Computed values

RPBE run on A15 Nb3Ge in Pm-3n finished: V/N = 17.5 Å^3/atom [lab value: volume 17.25 Å³/atom (diffraction)]
r2SCAN0 run on green phase BaDy₂CuO₅ finished: V/N = 13.4 Å^3/atom [lab value: volume 13.81 Å³/atom (diffraction)]
DFT (PBE) run on Au-Ga compound AuGa₂ in #225 finished: V/N = 20.0 Å^3/atom [lab value: volume 18.57 Å³/atom (diffraction)]
r2SCAN+D4 run on lead sesquioxide (Pb₂O₃) in #14 finished: V/N = 15.5 Å^3/atom [lab value: volume 15.28 Å³/atom (diffraction)]